{"compound": "Ta5NbC6", "space_group": "P-3m1", "system": "neutral Ta-on-Nb antisite, 48-atom cell, from the pure elements", "method": "PBEsol", "defect formation energy [eV]": -0.10}
{"compound": "tetragonal copper bismuthate (Bi2CuO4)", "space_group": "I4/mmm", "measured": "Bi2CuO4 (P4/ncc): volume = 14.90 Å³/atom (diffraction)", "method": "PBEsol", "atomic volume [Å³ per atom]": 13.5}
{"compound": "La3ScO6", "space_group": "Amm2", "system": "(010) surface, 14.0 Å film", "method": "MACE-MPA-0 (machine-learned potential)", "remark": "doubtful: the cell's symmetry or starting geometry may have kept it from a lower structure", "surface formation energy [J/m2]": 1.53}
{"compound": "tetragonal Sn3Y4La2O2", "space_group": "I4/mmm", "system": "neutral Y antisite on the Sn site (8-fold site), calculated in a cell of 33 atoms", "method": "HSE06", "remark": "doubtful: the average over energy may be far from the value at the Fermi level itself, and can even change the other way", "near-Fermi-level density of states (DOS, window half-width ≈ 0.4 eV) [states/eV per atom]": 0.651}
{"compound": "monoclinic NbTaP2", "space_group": "Pc", "method": "MACE-MPA-0 (machine-learned potential)", "min. optical phonon freq. at Γ (imag. as negative) [cm-1]": 97.81}
{"compound": "TiNiAl3", "space_group": "Cmcm", "method": "PBEsol", "remark": "doubtful: the cell and its end members may not have kept one structure", "ΔE_mix vs. I4/mmm Ti2Al3 and I4/mmm Ni2Al3 [meV atom⁻¹]": 132.4}
{"compound": "trigonal ZnHg2Te3", "space_group": "P3m1", "system": "(11-20) slab, thickness t = 9.0 Å", "method": "r2SCAN", "ionization potential [eV]": 5.25}
{"compound": "trigonal Al3MoW2N6", "space_group": "P3m1", "system": "neutral missing W atom (site 1 of 2), calculated in a cell of 48 atoms", "method": "r2SCAN", "remark": "doubtful: the cells may differ in a second way, such as a distortion that only some of them made, so their differences needn't come from the stated change", "greatest distance moved by any host atom [Å]": 0.363}